Calculated properties

Calculations on a neutral N vacancy in PbC2N2S2 (C2/c) (28-atom cell) with DFT-HSE06 yield a calculated widest band gap in the vicinity of the Fermi level of 1.390 eV, a calculated energy of the lowest unoccupied state relative to the highest occupied state of 1.390 eV, a net spin magnetization integrated over the cell of 1 μB and a largest on-site spin moment of 0.171 μB.
Calculations on Bi substituting for Cd in MgCdSeTe (R3m) (1 in 16) with CAM-B3LYP (remark: doubtful: the k-mesh, or the interpolation on it, may be too coarse) yield a calculated widest band gap in the vicinity of the Fermi level of 2.491 eV, a net spin magnetization integrated over the cell of 1 μB and a largest on-site spin moment of 0.009 μB.
Calculations on Ru on the Fe site (Ru_Fe) in ZrTiFe₂Ir₂Al₂ (No. 115) (on 1 of 8 sublattice sites) with DFT-HSE06 yield a calculated widest band gap in the vicinity of the Fermi level of 1.515 eV and a calculated energy of the lowest unoccupied state relative to the highest occupied state of 1.515 eV.
With DD-r²SCANH, we obtain for CaFeTaO₅ (No. 15) a calculated widest band gap in the vicinity of the Fermi level of 4.542 eV, a calculated energy of the lowest unoccupied state relative to the highest occupied state of 4.542 eV and a largest on-site spin moment of 4.126 μB.
With r²SCAN+rVV10, we obtain for a neutral vacancy on the Sn sublattice (V_Sn) (site 2 of 2) in CaSn₄Se₅ (No. 71) (30 atoms per supercell) a calculated widest band gap in the vicinity of the Fermi level of 0.453 eV and a calculated energy of the lowest unoccupied state relative to the highest occupied state of 0.000 eV.
With DFT-HSE06, we obtain for Ba₂MgSeO₆ (No. 225) (remark: doubtful) a calculated widest band gap in the vicinity of the Fermi level of 2.647 eV.
With DD-r²SCANH, we obtain for NaLaTi2O6 (R3) a calculated widest band gap in the vicinity of the Fermi level of 4.214 eV and a calculated energy of the lowest unoccupied state relative to the highest occupied state of 4.214 eV.
With BLYP, we obtain for Al on the Zn site (Al_Zn) in Cu₂ZnSiSSe₃ (No. 8) (on 1 of 4 sublattice sites) a calculated widest band gap in the vicinity of the Fermi level of 0.643 eV and a calculated energy of the lowest unoccupied state relative to the highest occupied state of 0.000 eV.
Calculations on a 2D sheet of Nb₂Mo₃S₇Se₃ with HISS yield a calculated widest band gap in the vicinity of the Fermi level of 1.314 eV and a calculated energy of the lowest unoccupied state relative to the highest occupied state of 0.649 eV.
With DFT-r2SCAN, we obtain for Nd substituting for La in rhombohedral LaGaO3 (R-3c) (12.5% Nd) (remark: doubtful) a calculated widest band gap in the vicinity of the Fermi level of 2.226 eV. In the lab, undoped LaGaO3 (orthorhombic perovskite, Pnma) shows a band gap of 4.4 eV.
With DFT-HSE06, we obtain for Cl on the S site (Cl_S) in CuBSSe (No. 9) (on 1 of 10 sublattice sites) a calculated widest band gap in the vicinity of the Fermi level of 1.077 eV, a calculated energy of the lowest unoccupied state relative to the highest occupied state of 1.031 eV, a net spin magnetization integrated over the cell of 1 μB and a largest on-site spin moment of 0.238 μB.
With DFT-r2SCAN, we obtain for a neutral Sb-on-Ga antisite defect (Sb_Ga) in GaAl₂P₂Sb (No. 44) (30 atoms per supercell) a calculated widest band gap in the vicinity of the Fermi level of 0.461 eV and a calculated energy of the lowest unoccupied state relative to the highest occupied state of 0.461 eV.
With DFT-PBEsol, we obtain for RbBe₄As₃ (No. 123) a calculated widest band gap in the vicinity of the Fermi level of 0.368 eV and a calculated energy of the lowest unoccupied state relative to the highest occupied state of 0.368 eV.
With vdW-DF2, we obtain for Mg on the Sr site (Mg_Sr) in distrontium stannate (Sr₂SnO₄) (No. 138) (on 1 of 8 sublattice sites) a calculated widest band gap in the vicinity of the Fermi level of 2.739 eV and a calculated energy of the lowest unoccupied state relative to the highest occupied state of 2.739 eV. As measured, undoped Sr2SnO4 (Cmce) has an optical gap of 4.6 eV (roughly, at an unstated temperature, by optical absorption).
Calculations on Rb3KAg2Sb2 (Pm) with DFT-HSE06 yield a calculated widest band gap in the vicinity of the Fermi level of 1.722 eV and a calculated energy of the lowest unoccupied state relative to the highest occupied state of 1.722 eV.
Calculations on Ge on the W site (Ge_W) in wolframite-type magnesium wolframate (on 1 of 8 sublattice sites) with DFT-HSE06 yield a calculated widest band gap in the vicinity of the Fermi level of 2.512 eV, a calculated energy of the lowest unoccupied state relative to the highest occupied state of 2.512 eV, a net spin magnetization integrated over the cell of 2 μB and a largest on-site spin moment of 0.823 μB. Measurements on MgWO4 (P2/c) find an optical gap of 4.17 eV (at an unstated temperature, by ultraviolet–visible spectroscopy, on a sample made by solid-state reaction).